First-principles data

[HSEsol] zircon-type yttrium arsenate: V/N = 13 Å³ per atom [measured: volume 12.40 Å³/atom (diffraction)]
[SCAN] CeRhIn5 (P4/mmm): V/N = 23 Å³ per atom
[HSE06+D3] MAX-phase Ti2GeC: V/N = 13 Å³ per atom
[BEEF-vdW] BaZnF4 (Cmc21): V/N = 16 Å³ per atom [measured: volume 14.79 Å³/atom (50 K, diffraction)]
[r2SCAN meta-GGA] hexagonal hafnium diboride: V/N = 10 Å³ per atom [measured: volume 9.90 Å³/atom (diffraction)]
[PBE0] Gd3Ga5O12 garnet: V/N = 12 Å³ per atom [measured: volume 11.87 Å³/atom (diffraction)]
[BLYP] Cs2Hg3S4 (Ibam): V/N = 35 Å³ per atom [measured: volume 29.19 Å³/atom (293 K, diffraction)]
[r2SCAN meta-GGA] Yb (Fm-3m): V/N = 35 Å³ per atom [measured: Yb (P63/mmc): volume 41.63 Å³/atom (diffraction)]
[rev-vdW-DF2] ThCr2Si2-type LaPd2As2: V/N = 20 Å³ per atom
[optB88-vdW] NaCl-type barium sulfide: V/N = 33 Å³ per atom [measured: volume 32.58 Å³/atom (diffraction)]
[BLYP] L12 TiRh3: V/N = 15 Å³ per atom [measured: volume 13.96 Å³/atom (diffraction)]
[HSEsol] rhombohedral titanium trifluoride: V/N = 15 Å³ per atom [measured: volume 14.53 Å³/atom (diffraction)]
[PBE0] B1 calcium telluride: V/N = 32 Å³ per atom [measured: volume 31.93 Å³/atom (diffraction)]
[r2SCAN meta-GGA] B2 YIr (Pm-3m): V/N = 20 Å³ per atom [measured: volume 19.65 Å³/atom (diffraction)]
[vdW-DF3-opt2] GaMo4S8 (F-43m): V/N = 18 Å³ per atom [measured: volume 17.77 Å³/atom (diffraction)]
[r2SCAN+rVV10] Ti2Ga (P6_3/mmc): V/N = 16 Å³ per atom [measured: volume 16.15 Å³/atom (diffraction)]
[r2SCAN+D3] Bi7O5F11 (C2): V/N = 15 Å³ per atom [measured: volume 14.85 Å³/atom (293 K, diffraction)]
[r2SCAN meta-GGA] beta-ferrous sulfate: V/N = 12 Å³ per atom [measured: volume 11.81 Å³/atom (293 K, diffraction)]
[rev-vdW-DF2] Sn4As3 (R-3m): V/N = 26 Å³ per atom [measured: volume 24.76 Å³/atom (diffraction)]
[DFT-LDA] Y5Sn3 (P6_3/mcm): V/N = 27 Å³ per atom [measured: volume 28.03 Å³/atom (diffraction)]
[BLYP] strontium selenate (P2_1/c): V/N = 16 Å³ per atom [measured: volume 14.52 Å³/atom (diffraction)]
[r2SCAN+rVV10] alpha-rhodium(III) oxide: V/N = 10 Å³ per atom
[vdW-DF-cx] rutile nickel fluoride (P4_2/mnm): V/N = 11 Å³ per atom [measured: volume 11.11 Å³/atom (diffraction)]
[r2SCANh] NaClO3 (P213): V/N = 14 Å³ per atom [measured: volume 14.12 Å³/atom (diffraction)]
[vdW-DF3-opt2] beryllium silicate (R-3): V/N = 9 Å³ per atom [measured: volume 8.75 Å³/atom (298 K, diffraction)]
[LAK] rock-salt europium sulfide (Fm-3m): V/N = 26 Å³ per atom [measured: volume 26.58 Å³/atom (diffraction)]
[HSEsol] NdAlGe (I4_1md): V/N = 22 Å³ per atom
[revPBE+D3] ferroelectric tin thiohypodiphosphate: V/N = 21 Å³ per atom [measured: volume 22.86 Å³/atom (diffraction)]
[PBE+D3] vulcanite CuTe (Pmmn): V/N = 21 Å³ per atom [measured: volume 21.37 Å³/atom (diffraction)]
[MS2] RbBi2 (Fd-3m): V/N = 36 Å³ per atom
[PBE+D3] EuMg2Sb2 (P-3m1): V/N = 28 Å³ per atom [measured: volume 29.49 Å³/atom (diffraction)]
[DFT (PBEsol)] tetragonal thallium monoselenide (I4/mcm): V/N = 28 Å³ per atom [measured: volume 28.02 Å³/atom (diffraction)]